Formula  Space group  Case  Theory  Result  lab value
Na  P6_3/mmc  -  r²SCAN  V/N 37.7 A^3/atom  volume 37.81 Å³/atom (5 K, diffraction)
ZnGeO3 ilmenite  -  -  PBEsol  frequency of the highest optical mode at Γ in the computed cell 675.9 cm^-1  -
Ti4PtAg  P4/mmm  -  HSE06  V/N 16.6 A^3/atom  -
H2As2ZrO6  P-3m1  on the lattice of H2P2ZrO6  r²SCANh  calculated E_g 6.14 eV  -